Calculated properties

- geikielite (MgTiO3) (space group R-3): rigid-ion Morse (force field) (remark: without LO-TO splitting) highest-frequency Γ mode without LO–TO splitting 797 1/cm [experimental value: highest zone-centre phonon 714 cm⁻¹ (powder, 293 K, Raman spectroscopy)]
- Na<sub>2</sub>O (space group Pn-3m, no. 224): SevenNet-0 (machine-learned potential) (remark: without LO-TO splitting) highest-frequency Γ mode without LO–TO splitting 448 1/cm
- HfRuSi (space group F-43m), on the lattice of HfCoSi: MACE-MPA-0 (machine-learned potential) (remark: without LO-TO splitting) highest-frequency Γ mode without LO–TO splitting 325 1/cm
- InTe, 2D sheet, under an in-plane biaxial strain of +2%: PW91 (remark: without LO-TO splitting) highest-frequency Γ mode without LO–TO splitting 191 1/cm
- ordered Sn<sub>0.125</sub>Si<sub>0.375</sub>Ge<sub>0.5</sub> (space group P-43m, no. 215), (001) plane strained biaxially by -2%: PBEsol (remark: without LO-TO splitting) highest-frequency Γ mode without LO–TO splitting 395 1/cm
- ordered W<sub>0.5</sub>Mo<sub>0.5</sub>O<sub>3</sub> (space group P4mm, no. 99): MACE-MPA-0 (machine-learned potential) (remark: without LO-TO splitting) highest-frequency Γ mode without LO–TO splitting 964 1/cm
- NaBiS<sub>2</sub> (space group R-3m, no. 166), (0001) plane strained biaxially by -1.6%: PBEsol (remark: without LO-TO splitting) highest-frequency Γ mode without LO–TO splitting 260 1/cm
- SrHfSb<sub>2</sub>Te<sub>2</sub> (space group P4mm, no. 99), (100) biaxial strain, ε<sub>∥</sub> = -2.25%, ε<sub>⊥</sub> = 0: PBEsol (remark: without LO-TO splitting) highest-frequency Γ mode without LO–TO splitting 167 1/cm
- 9R Li (space group R-3m, no. 166), uniaxial strain ε = -1% along [0001]: MEAM (force field) (remark: without LO-TO splitting) highest-frequency Γ mode without LO–TO splitting 230 1/cm
- zinc blende HgS: r²SCAN (remark: without LO-TO splitting) highest-frequency Γ mode without LO–TO splitting 156 1/cm [experimental value: HgS (F-43m): highest zone-centre phonon 177 cm⁻¹ (film, optical spectra)]
- ordered Sn<sub>0.5</sub>Ge<sub>0.5</sub>C<sub>3</sub> (space group P-42m, no. 111): PBEsol (remark: without LO-TO splitting) highest-frequency Γ mode without LO–TO splitting 981 1/cm
- ordered Sn<sub>0.5</sub>Ge<sub>0.5</sub>Se (space group Cm, no. 8): LDA (remark: without LO-TO splitting) highest-frequency Γ mode without LO–TO splitting 167 1/cm